perturbation theory (r²SCAN) gives Sr$_4$TiN$_4$ (space group P$\bar{1}$, triclinic) a high-frequency dielectric constant used as input to AMSET of 5.8.
r2SCAN predicts that Tl2HfTe3 (space group P21/m) has an a-axis lattice thermal conductivity at 300 K (r2SCAN, phonon BTE) of 0.33 W/mK, a b-axis lattice thermal conductivity at 300 K from the Boltzmann transport equation with r2SCAN of 0.73 W/mK, a κ$_L$ along c at 300 K (r2SCAN-BTE) of 0.28 W/mK, a κ-weighted median phonon MFP (r2SCAN, BTE, 300 K) of 8.2 nm, an isotopically pure average lattice thermal conductivity at 300 K (r2SCAN, BTE) of 0.45 W/mK and a proportion of heat-carrying phonon scattering due to four-phonon interactions in an r2SCAN BTE calculation at 300 K of 14.3 %.
r2SCAN gives Hf$_3$CdN (space group Cmcm, orthorhombic) a calculated band gap of 0.0 eV.
r2SCAN gives the CaCu$_4$P$_2$ (10$\bar{1}$4) surface (space group R$\bar{3}$m, rhombohedral) a surface energy per unit area of 1.0 J m-2.
r2SCAN gives the L12 Fe$_3$Ga (110) surface a workfunction of 4.1 eV.
HSE06 gives Ca$_{11}$Fe$_2$N$_{10}$ (space group Cm, monoclinic) (remark: without scattering by spins) a 300 K lattice thermal conductivity (LTC) along a from the Peierls–Boltzmann equation using HSE06 of 3.60 W/mK, a BTE-calculated LTC along the b axis at 300 K using HSE06 of 2.50 W/mK, a lattice part of the thermal conductivity parallel to c at 300 K (Boltzmann transport theory, HSE06 hybrid DFT) of 2.04 W/mK, an average lattice thermal conductivity without isotope scattering at 300 K from the Boltzmann transport equation using HSE06 of 2.72 W/mK and a lattice thermal conductivity along the most conductive direction at 300 K from the Boltzmann transport equation with HSE06 of 3.61 W/mK.
r2SCAN predicts that chalcopyrite silver aluminum disulfide has a net magnetization of 0.0 μB/atom.
r²SCAN+rVV10 gives the CaAc$_2$Ge$_2$ (310) surface (space group P4/mbm, tetragonal) a workfunction of 3.1 eV.
HISS gives AgGa$_5$S$_8$ (space group P$\bar{4}$2m, tetragonal) a calculated HISS band gap of 2.85 eV and a calculated difference between the lowest direct and fundamental band gaps (E$_{dir}$ − E$_g$) in HISS of 0.24 eV.
r²SCAN, with independent particles gives Fe$_4$Zn (space group Fmmm, orthorhombic) an imaginary part of the film's refractive index at 193 nm of 1.51, a film n at 193 nm of 1.34 and a film thickness required to reach an optical density of 3 at 193 nm of 73 nm.
As measured, CsPbI3 (Pnma) has a formation enthalpy of -538.9 kJ/mol (solution calorimetry in DMSO). HSE06+D3 predicts that caesium lead iodide (space group Pnma, orthorhombic) has a ΔE$_f$ of -1.2 eV/atom.
Meep, on r²SCAN gives YHf3N4 (space group R-3m) a wire grid polarizer contrast ratio at 248 nm of 16.2 dB and a transmission of the wire grid at 248 nm of 58 %.
HSE06 predicts that kesterite-type Cu$_2$ZnSiTe$_4$ has a birefringence Δn (λ = 248 nm, HSE06 bands) of 0.269 and a HSE06 refractive index at 248 nm of 2.74.
r2SCAN predicts that anti-ThCr2Si2-type Gd$_2$BiO$_2$ has an average volume per atom of 21 Å³/atom.
r²SCAN+U predicts that LaCrTeO$_6$ (space group P$\bar{3}$1c, trigonal) has a thermal-conductivity-weighted median phonon mean free path Λ$_{50}$ at 300 K (Boltzmann transport, r2SCAN with Hubbard U) of 25.2 nm, a r2SCAN+U BTE 4ph share of heat-carrying phonon scattering at T = 300 K of 4.0 % and a gain in phonon thermal conductivity at 300 K with a single isotope per element (r2SCAN with a Hubbard U) of 0.7 %.
r²SCANh predicts that GeSi$_7$ (space group P$\bar{4}$3m, cubic) has a calculated minimum direct band gap of 1.01 eV, a calculated E$_g$^SOC of 0.98 eV, a mass density of 2.74 g cm⁻³ and a signed distance to the hull of all other phases (positive above) of 4 meV atom⁻¹.
a learned potential, at 300 K with vibrations, on a structure that the potential relaxed and DFT didn't gives CaNi$_2$Ge$_2$ (space group I4/mmm, tetragonal) a volume at 300 K from a machine-learned potential including vibrational effects of 16.59 Å³/atom.
r²SCAN+U gives AgCoPO4 (space group P-1) a bulk modulus B of 92 GPa.
Measurements on Sc2O3 (Ia-3) find a formation enthalpy of -1909 kJ/mol (C-type (bcc), 298.15 K). r2SCAN gives cubic Sc2O3 (space group Ia-3) a ΔE$_f$ of -3.9 eV/atom.
r2SCAN gives Hf$_2$ZrGe$_2$ (space group P4/mbm, tetragonal) a net magnetization of 0.0 μB/atom.
r²SCAN0 predicts that BYF (space group C2/m, monoclinic) has an average volume per atom of 14 Å³/atom.
Measurements on Ni2SiO4 (Pnma) find a shear modulus of 80.7 GPa (olivine, single crystal, 298 K, Hill average of single-crystal constants, Brillouin scattering). r2SCAN gives Ni2SiO4 (space group Pnma) a modulus of rigidity (G) of 80 GPa and a modulus of elasticity in tension of 206 GPa.
r²SCAN, from the Fermi surface gives Ti$_2$ZnIn (space group P4/mmm, tetragonal) a ⟨ħω_p⟩ of 3.46 eV.
HSEsol, of the electrons alone, at long wavelengths gives Sr$_2$CdO$_2$I$_2$ (space group C2/m, monoclinic) a n$_{max}$ − n$_{min}$ of 0.091 and a refractive index (RI) of 2.012.
r²SCAN+rVV10 gives the (0001) surface of SrMg5Sb4 (space group P-3m1) a surface energy per unit area of 0.5 J m-2.
r2SCAN gives Tb$_5$MgIn$_3$ (space group P6$_3$/mcm, hexagonal) an average volume per atom of 28 Å³/atom.
Boltzmann equation in r²SCAN+U gives Ni4(PO4)3 (space group I-42d) a relative contribution of phonon coherences to the lattice thermal conductivity at 300 K (BTE, r2SCAN+U) of 8.38 % and an average frequency-normalised phonon broadening at 300 K from r2SCAN+U Boltzmann transport calculations of 1.47 %.
r²SCAN+U gives melilite-type Ba$_2$CuGe$_2$O$_7$ a maximum local moment m$_{max}$ of 0.72 μB, a magnetization of 0.00 T and an energy advantage of parallel spin alignment over the best alternative arrangement of -2 meV per magnetic atom.
r2SCAN gives the Mn$_5$Fe$_2$ (201) surface (space group C2/c, monoclinic) a workfunction of 4.6 eV.
Boltzmann equation in r²SCAN+U+rVV10 predicts that Ti2GeO6 (space group P42/mnm) (temperature: 300) has an orientation-averaged phonon thermal conductivity at 300 K calculated with vdW-corrected r²SCAN+U of 9.9 W/mK, a smallest principal value of the lattice thermal conductivity tensor at 300 K from the Boltzmann transport equation with r²SCAN+U of 9.34 W/mK, a κ$_{lat}$ anisotropy ratio (max/min) at 300 K from BTE calculations using r2SCAN with a Hubbard U correction of 1.18, an average frequency-normalised phonon broadening at 300 K from r2SCAN+U Boltzmann transport calculations of 3.02 % and a relative contribution of phonon coherences to the lattice thermal conductivity at 300 K (BTE, r2SCAN+U) of 9.39 %.
r²SCAN+rVV10, from the optical spectrum gives Th$_5$CoSb$_3$ (space group P6$_3$/mcm, hexagonal) an ω$_p$,intra of 2.58 eV.
r2SCAN predicts that Hf$_2$Pd$_2$Au (space group Cmcm, orthorhombic) has a net magnetization of 0.0 μB/atom.